Calculated properties

| crystal | symmetry | case | experiment | theory | remark | result |
|---|---|---|---|---|---|---|
| TiAg2Cu3Al4 | Cm | neutral Ag monovacancy (V(Ag)) (11-fold site), 30-atom simulation cell | - | DFT (r2SCAN) | - | N(E) within ~0.4 eV of E_F 0.486 states/eV per atom |
| KRbSn2S2O | C2/m | - | - | DFT (r2SCAN) | - | m_e* 0.27 m_e |
| TiSbSe4 | C2/m | two-dimensional (2D) nanosheet, 3-layer | - | DFT-LDA | - | N(E) within ~0.2 eV of E_F 0.453 states/eV per atom |
| V5Ga2Si | Fmmm | neutral Ga monovacancy (v(Ga)), 32-atom simulation cell | - | DFT (PBEsol) | - | N(E) within ~0.4 eV of E_F 0.702 states/eV per atom |
| monoclinic nickel tungstate (110) surface | - | 3.5-Å-thick slab | - | DFT (PBEsol) | not the ground state | largest on-site spin moment 1.443 μB |
| BaSbO2Cl | Cmcm | - | volume 20.63 Å³/atom (diffraction) | MACE-MPA-0+D3(BJ) (machine-learned potential) | - | volume 20.9 Å³/atom |
| BaSbAsO6 | P312 | - | - | DSH | - | calculated largest spacing between adjacent energy levels near the Fermi level 6.750 eV; calculated occupied-unoccupied gap 6.750 eV |
| Sc2Si3 | Fdd2 | Ta-on-Sc substitution (Ta(Sc)), 1 out of 12 | - | SevenNet-l3i5 (machine-learned potential) | - | energy of substitution 0.62 eV |
| CuAu-type NiPt | - | Cr-on-Ni substitution (Cr(Ni)), 1 out of 16 | - | DFT (r2SCAN) | - | a 2.709 Å; length of lattice vector c 3.595 Å; mean dopant-site bond length (CN = 12) 2.664 Å; relative change in volume per atom 0.541 % |
| ordered AlAs0.5Sb0.5 (010) surface | R-3m | 5.7-Å-thick slab | - | DFT (PBEsol) | - | average nearest-neighbor distance 2.603 Å; separation of the film's two opposite outermost atomic planes 4.019 Å; minimum nearest-neighbour distance 2.522 Å |
| Hg4Sr3ZnO8 | R-3m | - | - | r²SCAN+D3(BJ) | - | ΔE_f -1.59 eV/atom |
| Ba2LaTaO6 | R-3 | Au substituting for Ta, 1 in 4 | - | BLYP | doubtful: it includes the strain energy of another functional's geometry | energy of substitution 11.21 eV |
| BaCaCdSb2 | Cmc21 | (100) surface, 4.7 Å film | - | DFT (r2SCAN) | - | ionisation energy 4.08 eV |
| Sr2Pd2Ag | P4/mbm | (100) surface, 18.5 Å film | - | hybrid DFT (HSE06) | - | calculated electronic band gap 0.00 eV |
| chalcopyrite cadmium silicon arsenide | - | Ir-on-Si substitution (Ir(Si)), 1 out of 8 | - | DFT (PBEsol) | doubtful | M_tot per cell 0.379 μB; largest on-site spin moment 0.119 μB |
| LiBeN | P21/c | (001) surface, 7.1 Å film | - | hybrid DFT (HSE06) | - | ionisation energy 5.57 eV |
| Hg3Zn5S4Te4 | Pm | Cl-on-Te substitution (Cl(Te)) (site 4 of 4), 1 out of 8 | - | r²SCAN+SOC | - | energy of substitution 0.10 eV |
| CaScPt2Ga2 | P-3m1 | neutral antisite Pt on the Ga sublattice (Pt(Ga)), 36-atom simulation cell | - | HISS | - | N(E) within ~0.4 eV of E_F 0.425 states/eV per atom |
| Ti3GaC | P4/mbm | (100) surface, 11.6 Å film | - | HISS | - | calculated electronic band gap 0.00 eV |
| gallium selenide | - | two-dimensional (2D) nanosheet | - | hybrid DFT (HSE06) | - | E_vac − E_CBM 3.29 eV |
| K2Ti2O5 | C2/m | (010) surface, 5.7 Å film | - | r²SCAN+D3(BJ)-ATM | - | ionisation energy 5.63 eV |
| PdNiPtSi2 | Pmc21 | - | - | PET-OMat-S (machine-learned potential) | - | highest Γ-point phonon frequency of the simulation cell 408.7 cm-1; alloy formation enthalpy from the P4/mbm parent compounds PdNi2Si2 and PdPt2Si2 20.08 meV/atom |
| ordered GaP0.4Sb0.6 (11-20) surface | R3m | 4.1-Å-thick slab | GaP0.4Sb0.6 (alloy, zinc blende, F-43m): band gap 1.04 eV (film, 300 K, spectroscopic ellipsometry) | TASK | - | calculated minimum direct band gap 2.285 eV |
| FeCu8 (001) surface | I4/mmm | 7.1-Å-thick slab | - | hybrid DFT (HSE06) | not the ground state; doubtful: it includes the strain energy of another functional's geometry | surface formation energy 1.39 J/m2 |